Compound, Symmetry, System, experimental value, Functional, Remark, Result
Ca2VRh3, "R-3m, No. 166", -, -, PBEsol+DMFT, -, largest lasting moment of a d shell in the paramagnet 0.624 μB; largest instantaneous moment of a d shell 2.038 μB; mass enhancement of the quasiparticles 1.381
CrTaNbN3, P3m1, -, -, PET-OMat-S (machine-learned potential), -, formation energy -0.77 eV per atom
RuCo3Si8, "Cmmm, No. 65", under 12 GPa pressure, -, GGA-PBEsol, -, density of states within about 0.4 eV of the Fermi level 0.378 states/eV per atom
niobium oxide dichloride, "C2/m, No. 12", -, -, r2SCAN+rVV10, -, lattice constant a 12.89 Å; lattice constant b 3.830 Å; lattice constant c 6.701 Å; density 3.751 g/cm³; mean distance to the nearest neighbour 2.196 Å; β of the conventional cell 105.7 °
CaZnOTe, "P63mc, No. 186", -, -, r²SCAN, -, hole mass (harmonic mean over directions) 0.330 m_e
Li2BaSiO4, I-42m, -, "Li2BaSiO4 (P63cm): volume = 12.55 Å³/atom (298 K, diffraction)", rigid-ion Morse (force field), -, volume 12.4 Å³ per atom
tetragonal perovskite strontium hafnate, -, "uniaxial [110] strain of +1.5%, laterally clamped", "SrHfO3 (Pnma): band gap = 6.1 eV (film, spectroscopic ellipsometry)", r2SCAN0, -, calculated smallest direct gap 6.734 eV
NiAu8In5, "Amm2, No. 38", -, -, SOGGA, -, formation energy -0.10 eV per atom
Be2Zn5S7, "R3m, No. 160", ε_biax = +1% in the (0001) plane, -, GGA-PBEsol, -, calculated smallest direct gap 2.500 eV
NdCo2Cd, "Pmma, No. 51", -, -, r²SCAN, 4f moments left out, density of states within about 0.2 eV of the Fermi level 0.542 states/eV per atom; spin polarisation near the Fermi level -10.69 %; largest spin moment on one atom 1.838 μB
rock-salt aluminum nitride, -, -1% uniaxial deformation along [110], "AlN (F-43m): smallest direct gap = 5.93 eV (film, spectroscopic ellipsometry)", r²SCAN, -, calculated smallest direct gap 6.676 eV
TiMnRh2, "Pmmm, No. 47", -, -, r²SCAN, -, density of states within about 0.4 eV of the Fermi level 0.400 states/eV per atom; largest spin moment on one atom 3.802 μB